First-principles data

HfZrNi2Si4 [P4mm]
functional: hybrid DFT (HSE06)
electronic DOS in a window of about ±0.2 eV centered on the Fermi energy: 0.410 states/eV per atom

Ag1 Al1 Zr1 [Imma]
functional: PET-MAD-S 1.6 (machine-learned potential)
cell volume per atom: 18 Å³/atom

Co7 Fe2 Pt3 [Cm]
functional: BEEF-vdW
remark: doubtful: it includes the strain energy of another functional's geometry
E_form: 0.0 eV/atom

Co1 Pd4 Sn5 [P4/mmm]
functional: MS-B86bl
remark: doubtful: it includes the strain energy of another functional's geometry
E_form: -0.3 eV/atom

Ni1 Pd1 Se2 [Pnnm]
functional: MACE-MPA-0 (machine-learned potential)
cell volume per atom: 17 Å³/atom

C22H14 [P-1]
functional: r²SCAN+D3(BJ)
remark: doubtful: the cell isn't fully relaxed
cell volume per atom: 9 Å³/atom
expt.: volume = 9.68 Å³/atom (293 K, diffraction)

Cs2NaCoC6N6 [Fm-3m]
functional: DFT (r2SCAN)
cell volume per atom: 20 Å³/atom

Bi5 In1 Ta3 [P6/mmm]
functional: rev-vdW-DF2
electronic DOS in a window of about ±0.2 eV centered on the Fermi energy: 0.539 states/eV per atom